CS$_2$ in Cmce ((010) in-plane biaxial strain of +3%) was studied in DFT (r2SCAN), where its calculated band gap equals 3.63 eV.
Co$_5$Ge in P-3m1 (P = 2.5 GPa) was studied in hybrid DFT (HSE06), where its calculated band gap equals 0.00 eV.
Within HSE12s, As2Ge3S3Te3 in R3m is found to have a calculated band gap of 0.00 eV.
Within DFT (PBEsol), TaMnNi2 in I4/mmm (on the lattice of TaMnPt2) is found to have a calculated band gap of 0.00 eV.
Within TM, FeF$_2$ in I4/mmm is found to have a calculated band gap of 0.27 eV.
Rb$_2$TlTb$_3$S$_6$ in C2/m (P = 0.5 GPa) was studied in hybrid DFT (HSE06) (remark: doubtful: the k-points may have missed a band edge, or a crossing of bands), where its calculated band gap equals 2.98 eV.
PtPdAuGa in P4mm was studied in hybrid DFT (HSE06), where its calculated band gap equals 0.00 eV.
Within mTASK, AlGaS2Se in Cmc21 (-0.8% biaxial strain in the (010) plane) is found to have a calculated band gap of 3.83 eV.
Within DFT (PBEsol), Ca$_3$PdGa$_3$Ge$_2$ in P-62m is found to have a calculated band gap of 0.00 eV.
Ba5Zn6 in P-6m2 was studied in rev-vdW-DF2, where its calculated band gap equals 0.00 eV.
SnGe3C6 in Imm2 was studied in GFN1-xTB (tight binding), where its calculated band gap equals 0.00 eV.
YScFe$_2$CGe$_2$ in Cm was studied in DFT (PBEsol), where its calculated band gap equals 0.00 eV.
Mn$_2$Al in I4/mmm ((110) in-plane biaxial strain of -0.5%) was studied in hybrid DFT (HSE06), where its calculated band gap equals 0.00 eV.
Within HSE06+D3(BJ), 1T-ZrTe$_2$ in P-3m1 (uniaxially strained by +1% along [11-20]) is found to have a calculated band gap of 0.00 eV.
TiMo in Pmmn was studied in WC, where its calculated band gap equals 0.00 eV.
ZrPtSe3Te in Cm (at 1.5 GPa) was studied in r2SCAN+D3(BJ), where its calculated band gap equals 0.00 eV.
A sheet of CoCrS$_2$Br$_2$ was studied in DFT (PBEsol) (remark: doubtful: the gap is so narrow that the bands may be crossed or inverted), where its calculated band gap equals 0.13 eV.
Hf$_3$ZrS$_5$Te$_3$ in P3m1 (+2.4% (0001) biaxial strain, out-of-plane dimension fixed) was studied in HSE06+D3(BJ), where its calculated band gap equals 0.39 eV.
Within rVV10, TiCu2 in Cmcm is found to have a calculated band gap of 0.00 eV.
Within GAM, Ag$_{12}$Al$_5$In in P-62m is found to have a calculated band gap of 0.00 eV.
Within hybrid DFT (HSE06), BeAg2GeSe4 in Fmm2 is found to have a calculated band gap of 0.87 eV.
BaLaPt in P4/nmm (with the lattice vectors of BaCaPt) was studied in DFT (LDA), where its calculated band gap equals 0.00 eV.
Measurements on SiO2 (phase not stated) find a band gap of 9.0 eV (300 K). Within evGW0@r2SCAN, SiO$_2$ in Cc is found to have a calculated band gap of 9.11 eV.
Within DFT (PBEsol), La$_2$AlSi in Amm2 ((010) in-plane biaxial strain of -3%) is found to have a calculated band gap of 0.00 eV.
Within hybrid DFT (HSE06), LuCuSSe in C2/m is found to have a calculated band gap of 2.34 eV.
As measured, unstrained GaS (P63/mmc) has a band gap of 2.55 eV (derivative of transmittance and reflectance spectra). Within MS1, beta-GaS in P63/mmc (-0.75% uniaxial strain along [11-20]) is found to have a calculated band gap of 2.16 eV.
TiMo$_4$Al in C2/m was studied in DFT (PBEsol), where its calculated band gap equals 0.00 eV.
Within hybrid DFT (HSE06), AgI$_3$ in R-3m (P = 3 GPa) is found to have a calculated band gap of 0.68 eV.
pyrite-type GeN$_2$ (+1% (001) biaxial strain, out-of-plane dimension fixed) was studied in GW (G0W0@PBEsol), where its calculated band gap equals 3.46 eV.
Al$_8$P$_5$As$_3$ in Amm2 was studied in DD-r2SCANH, where its calculated band gap equals 2.35 eV.
Within DFT (PBEsol), Zr$_2$CuAsP in P3m1 (P = 7.5 GPa) is found to have a calculated band gap of 0.00 eV.
MgBeSnPbAs4 in C2 (I-4 order) was studied in hybrid DFT (HSE06), where its calculated band gap equals 0.86 eV.